Within PET-OMat-S (machine-learned potential), C2Si5 (Imma) is found to have an average volume per atom of 19.1 A^3/atom.
ErCoAuB2 (I-4m2) was studied in MACE-MPA-0 (machine-learned potential), where its average volume per atom equals 12.6 A^3/atom.
In experiments on AlAs (F-43m), the volume is 22.67 Å³/atom (diffraction). SC16 AlAs was studied in PBE+D3(BJ), where its average volume per atom equals 20.9 A^3/atom.
As measured, unstrained BiFeO3 (R3c) has a volume of 12.46 Å³/atom (298 K, diffraction). rhombohedral BiFeO3 (R3c) (-1% strain applied along the [11-20] axis) was studied in MACE-MPA-0 (machine-learned potential) (remark: not the ground state), where its average volume per atom equals 13.1 A^3/atom.
In the lab, NiAl (Pm-3m) shows a volume of 11.96 Å³/atom (diffraction). B2 NiAl was studied in PW91, where its average volume per atom equals 12.1 A^3/atom.
Within PBE+D3, ZnSiN2 (P3m1) (+3.6% biaxial strain in the (0001) plane) is found to have an average volume per atom of 11.2 A^3/atom.
Within PET-OMAD-S (machine-learned potential), VTaSi4 (Amm2) is found to have an average volume per atom of 13.6 A^3/atom.
Within PET-OMat-S (machine-learned potential), TiNiAl2 (Fm-3m) is found to have an average volume per atom of 14.1 A^3/atom.